Calculated properties

At the GGA-PBE level, TaWAs4 in Cmmm shows a volume of 16.6 Å^3/atom.
At the PBE+U level, Ba2SrTi3O9 in Cmmm (at 12 GPa) shows a calculated band-gap energy of 2.33 eV.
At the B3LYP level, Cd2Mg3Se2Te3 in Cm shows a calculated minimum vertical band gap of 2.541 eV.
At the PBE+D3(BJ) level, NaSbBr2Cl2 in Pm (+2% biaxial strain in the (100) plane) shows an a-axis length of 6.472 Å, a b-axis length of 4.141 Å, a c lattice constant of 7.300 Å, a volumetric mass density of 3.445 g/cm^3, an avg. NN distance rNN of 2.737 Å and a shortest Cl–X distance (X in the first shell) of 2.646 Å.
At the GGA-PBEsol level, Fe2Pt2Co3 in I4/mmm shows a total magnetic moment per atom of 1.63 μB/atom.
At the MACE-MPA-0 (machine-learned potential) level, NiBi4 in P4/nbm (remark: without LO-TO splitting) shows an ω_max(Γ) of 116 cm^-1.
Experimentally, CdAl2S4 (I-4) at ambient pressure has a volume of 22.82 Å³/atom (diffraction). At the MACE-MPA-0 (machine-learned potential) level, thiogallate-type CdAl2S4 (under 6 GPa) shows a volume of 20.8 Å^3/atom.
According to HSE03, CoNiTi2O6 in R3 (+3.6% uniaxial strain along [0001]) (remark: not the ground state) has a total magnetic moment per atom of 0.50 μB/atom.